First-principles data

Crystal & Space group & Case & Functional & Remark & Average volume per atom [Å³/atom] & measured \\
\hline
BCl$_{2}$F & Cmcm & 3 GPa & PET-OMat-S+D3(BJ) (machine-learned potential) & - & 18 & - \\
CO$_{8}$Ti$_{3}$ & P1 & - & PBEsol & - & 19 & - \\
Na2InGaSe4 & I-4 & at 1.5 GPa & PBEsol & doubtful: it relaxed to a cell whose proportions differ from the given one's by over 8% & 26 & - \\
Co$_{2}$Ge$_{2}$Y & I4/mmm & - & AM05 & - & 15 & - \\
mercury(II) telluride & P4$_{2}$/mnm & - & PBEsol0 & - & 36 & HgTe (F-43m): volume 33.85 Å³/atom (diffraction) \\
AgCuNb & P6$_{3}$/mmc & - & HSE06 & - & 15 & - \\
CuOSc$_{2}$ & R3m & under biaxial strain of -1.5% in the (0001) plane & HSE06 & - & 14 & - \\
burnt lime & Cmcm & - & r2SCAN & - & 15 & CaO (Fm-3m): volume 13.97 Å³/atom (293 K, diffraction) \\
Ba$_{4}$GeSi & R-3m & - & LDA & - & 39 & - \\
diantimony trisulfide & P-3m1 & - & rev-vdW-DF2 & - & 25 & Sb2S3 (Pnma): volume 24.16 Å³/atom (diffraction) \\
MgAgAl4 & C2/m & - & MACE-MPA-0 (machine-learned potential) & - & 17 & - \\
MgHg3S3Te & Pmn21 & - & MACE-MPA-0 (machine-learned potential) & - & 28 & - \\
CoNZn$_{3}$ & P4/mmm & -2% uniaxial deformation along [001] & SevenNet-0 (machine-learned potential) & - & 12 & - \\
Al$_{2}$Cr$_{7}$ & P-3m1 & - & HSE03 & - & 12 & - \\
InGaO3 & Cmc21 & +0.75% uniaxial strain along [100] & r2SCAN+D3(BJ) & - & 12 & unstrained InGaO3 (P63/mmc): volume 11.42 Å³/atom (diffraction) \\
As$_{2}$Ga$_{5}$N$_{3}$ & R3m & under biaxial strain of -2% in the (10-10) plane & PBEsol0 & - & 15 & - \\
B2 AuMg & - & under biaxial strain of +2.25% in the (001) plane & EAM (force field) & - & 19 & unstrained AuMg (Pm-3m): volume 17.31 Å³/atom (diffraction) \\
CoO$_{6}$Pt$_{3}$ & Cmmm & 2 GPa & MS1 & not the ground state & 11 & - \\
BiI$_{6}$In$_{2}$Na & R3 & - & r2SCAN & - & 44 & - \\
C15 Cr$_{2}$Nb & Fd-3m & under biaxial strain of +1.5% in the (001) plane & r2SCAN & - & 14 & unstrained Cr2Nb (Fd-3m): volume 14.13 Å³/atom (diffraction) \\
Ge$_{4}$PbSi$_{3}$ & R3m & under biaxial strain of -2.25% in the (0001) plane & r2SCAN & - & 23 & - \\
HInSSi$_{2}$ & P3m1 & - & r2SCAN+rVV10 & - & 21 & - \\
TaSi3Ge4 & Pm & - & PET-OMat-S (machine-learned potential) & - & 23 & - \\
I$_{4}$KLi$_{2}$Rb & Amm2 & - & LDA & - & 35 & - \\
cassiterite (tin(IV) oxide) & - & under biaxial strain of +0.75% in the (100) plane & rigid-ion Morse (force field) & - & 12 & unstrained SnO2 (P42/mnm): volume 11.91 Å³/atom (diffraction) \\
BrClH$_{2}$Rb$_{4}$ & P2/m & 6 GPa & LAK & - & 26 & - \\
Pb$_{2}$SeTe & P4/nmm & under biaxial strain of +1.6% in the (001) plane & HSE06 & - & 33 & - \\
dihafnium silicide & P6$_{3}$/mmc & - & vdW-DF3-opt2 & - & 18 & - \\
AsGa$_{5}$P$_{4}$ & I-4m2 & - & GFN1-xTB (tight binding) & - & 23 & - \\
AlCu$_{2}$Ni & Pmm2 & - & r2SCAN+rVV10 & - & 12 & - \\
Al$_{2}$PSb & R3m & 1 GPa & PET-MAD-S 1.6 (machine-learned potential) & - & 24 & - \\
pentafluorophosphorane & P6$_{3}$/mmc & 1.5 GPa & PET-MAD-S 1.6+D3(BJ) (machine-learned potential) & - & 12 & - \\